| formula | space group | case | functional | remark | result | experimental value |
|---|---|---|---|---|---|---|
| MgZnSe2 | P3m1 | -1.5% biaxial strain in the (0001) plane | PBE | - | effective mass of electrons 0.14 m_e | - |
| Sr4TeSe3 | Pm-3m | - | PET-OMAD-S (machine-learned potential) | - | transverse sound velocity vt of the polycrystalline aggregate 2.341 km s⁻¹; Debye temperature ΘD from the average sound velocity 245.5 K | - |
| TiFe | Pm-3m | - | PBEsol | without LO-TO splitting | highest Γ-point phonon frequency 253 1/cm | - |
| cubic barium fluoride | Fm-3m | - | PBEsol | doubtful | V/N 19 Å^3/atom | volume 19.86 Å³/atom (diffraction) |
| L11 PtCu | - | - | r²SCAN | without LO-TO splitting | highest Γ-point phonon frequency 238 1/cm | - |
| beta-cristobalite silicon dioxide | I-42d | at 2 GPa | r²SCAN | - | lattice constant a 4.780 Å; c 7.286 Å; crystal density 2.397 g/cc; nearest-neighbor distance averaged over all atoms 1.612 Å; minimum distance from O to its nearest neighbors 1.612 Å; distance from oxygen to the furthest atom in its first coordination sphere 1.612 Å | SiO2 (tridymite, orthorhombic) at ambient pressure: density 2.27 g/cm³; SiO2 (β-cristobalite, I-42d) at ambient pressure: a = 5.07, c = 7.17 Å |
| AuCu I | - | - | PBEsol | - | DOS near EF (about ±0.2 eV) 0.311 states/eV per atom; average Fermi velocity 10.82 10⁵ m/s; isotropically averaged Drude plasma energy 8.364 eV; Drude plasma frequency for light polarized in the basal plane 8.353 eV; c-axis Drude plasma frequency 8.388 eV; orientation-averaged ρλ product 8.027 10⁻¹⁶ Ω m² | - |
| Cu3Au-type Ni3Sn | - | - | LDA | - | V/N 12 Å^3/atom | volume 13.03 Å³/atom (diffraction) |